## Pd3TeSe5 (space group R3)
SevenNet-0 (machine-learned potential) results
V/N: 21.5 Å3/atom

## tetragonal As4 Mg2 Si1 Sn1 (space group I4̄), biaxially strained by +2% in the (100) plane
r²SCAN results
V/N: 25.9 Å3/atom

## Ti3Co2Au3 (space group P-62m)
r²SCAN results
V/N: 14.9 Å3/atom

## tetragonal Ag-Cu-Al compound AgCu₂Al (space group P4/mmm)
r²SCAN results
V/N: 13.7 Å3/atom

## tetragonal tin selenide (SnSe₂) (space group I4/mcm)
r2SCAN+rVV10 results
V/N: 25.5 Å3/atom
expt.: SnSe2 (P-3m1): volume = 25.64 Å³/atom (diffraction)

## tetragonal Ni-Ir compound Ni₃Ir₄ (space group I4/mmm)
PBEsol results
V/N: 12.6 Å3/atom

## rhombohedral nickel boride (NiB₄) (space group R3̄m), biaxially strained by +0.8% in the (0001) plane
OFR2 results
V/N: 7.4 Å3/atom

## Ta4Ir (space group I4/m)
PET-OMat-S (machine-learned potential) results
V/N: 17.4 Å3/atom

## rhombohedral gold tantalum bromide (AuTaBr₆) (space group R3̄)
PBEsol results
V/N: 27.4 Å3/atom

## Mn4PAs3 (space group Pm)
PBEsol results
V/N: 13.0 Å3/atom

## monoclinic Li1 S1 Sb1 (space group P2₁/m)
rev-vdW-DF2 results
V/N: 23.1 Å3/atom

## rhombohedral Ru-Cu compound Ru₃Cu₄ (space group R3m)
r²SCAN results
V/N: 12.6 Å3/atom

## orthorhombic Ga1 In5 N3 Sb3 (space group Pmm2)
r²SCAN results
V/N: 23.1 Å3/atom

## triclinic P8 S1 Se11 (space group P1)
rev-vdW-DF2 results
V/N: 24.1 Å3/atom

## monoclinic In₂Ge₂O₇
r²SCAN results
V/N: 13.0 Å3/atom
expt.: volume = 12.54 Å³/atom (diffraction)

## CrPd3 (space group I4/mmm)
TM results
V/N: 14.4 Å3/atom

## trigonal molybdenum palladium silicide (MoPd₃Si₅) (space group P3m1)
PET-OMat-S (machine-learned potential) results
V/N: 16.4 Å3/atom

## orthorhombic W-Ru-Co-Cu compound W₄Ru₂CoCu (space group Amm2), +2% strain applied along the [001] axis
r²SCAN results
V/N: 14.2 Å3/atom

## FeSbO4 (space group I41md), spins alternating (001) planes
r²SCAN results
V/N: 11.0 Å3/atom

## tetragonal potassium aluminum telluride (KAlTe₂) (space group P4₂/m), biaxially strained by +3% in the (001) plane
r²SCAN results
V/N: 51.2 Å3/atom

## orthorhombic V-Cr-Mo-In compound V₆Cr₂Mo₃In (space group Immm), 9 GPa
CHGNet 0.3.0 (machine-learned potential) results
V/N: 13.6 Å3/atom

## trigonal calcium magnesium oxide (Ca₂MgO₃) (space group P3̄m1)
r²SCAN results
V/N: 12.3 Å3/atom

## monoclinic BaBiO3 (space group C2/m)
PET-OMAD-S (machine-learned potential) results
V/N: 16.4 Å3/atom
expt.: volume = 16.35 Å³/atom (diffraction)

## Li3AsO4 (space group P-43n), -3% biaxial strain in the (001) plane
r²SCAN results
V/N: 9.8 Å3/atom

## Sb4MnSe8 (space group R-3m), +1.6% biaxial strain in the (0001) plane
PBEsol results
V/N: 25.3 Å3/atom

## VHg (space group Pm-3m)
r²SCAN results
remark: not the ground state; doubtful
V/N: 18.3 Å3/atom

## triclinic C₁₄H₁₂Br₄ (space group P1̄), 1 GPa
SevenNet-0+D3(BJ) (machine-learned potential) results
V/N: 11.3 Å3/atom
expt.: C14H12Br4 (P-1) at ambient pressure: volume = 12.28 Å³/atom (100 K, diffraction)

## tetragonal Fe-Ir compound Fe₃Ir (space group P4/mmm), biaxially strained by +3.6% in the (001) plane
PBEsol results
V/N: 12.6 Å3/atom

## triclinic C₂₆H₁₀N₄Se₄ (space group P1̄)
r2SCAN+D3(BJ) results
V/N: 12.2 Å3/atom

## HgBe7S5Se3 (space group P3m1)
SevenNet-0 (machine-learned potential) results
V/N: 16.8 Å3/atom

## rhombohedral yttrium manganese zinc nitride (Y₃Mn₃Zn₂N₂) (space group R3̄m)
HSE06 results
V/N: 17.7 Å3/atom

## tetragonal calcium strontium titanium oxide (CaSrTi₂O₆) (space group I4̄2m), 4 GPa
MACE-MPA-0 (machine-learned potential) results
V/N: 11.6 Å3/atom